Simulation summary

TaNbN2 (No. 187) / PBE / formation energy -1.36 eV/atom
HfPtS4 (No. 10), ε_biax = -3.6% in the (100) plane, all other strains zero / r²SCAN+rVV10 / reciprocal of the direction-averaged inverse hole effective mass 0.585 m0 / E(ε) − E(0) 31.59 meV atom⁻¹ / average of the two in-plane principal stresses (tension taken as positive) -7.152 GPa
Cd2ZnTe3 (Cc) / PBEsol / energy relative to the ordered Imm2 structure -1.518 meV atom⁻¹
PdPb2 (I4/mcm), -1.5% uniaxial strain along [001] / r2SCAN / a 6.972 Å / c 5.818 Å / density 12.23 g/cm^3 / average nearest-neighbor distance ⟨dNN⟩ 2.962 Å / minimum first-shell distance around Pb 2.989 Å / maximum first-shell bond length around lead 3.693 Å [observed: unstrained PdPb2 (CuAl2 type, I4/mcm): a = 6.849, c = 5.833 Å (X-ray diffraction)]
15R-ZnS / Stillinger-Weber (force field) / atomic volume 19.7 A^3/atom [observed: volume = 19.85 Å³/atom (15-layer polytype, diffraction)]
GeSi5N8 (No. 82), uniaxially strained by -3% along [110] / GFN1-xTB (tight binding) / E(ε) − E(0) 8.231 meV atom⁻¹ / uniaxial normal stress (compression negative) -8.088 GPa
In6P5As (No. 156) / PBEsol / compression modulus 65 GPa
HfZrTiN3 (P3m1), +1.6% biaxial strain in the (0001) plane / PBEsol / density of states N(E) averaged over approximately EF ± 0.4 eV 0.347 states/eV per atom / E(ε) − E(0) 8.581 meV atom⁻¹ / average of the two in-plane principal stresses (tension taken as positive) 7.636 GPa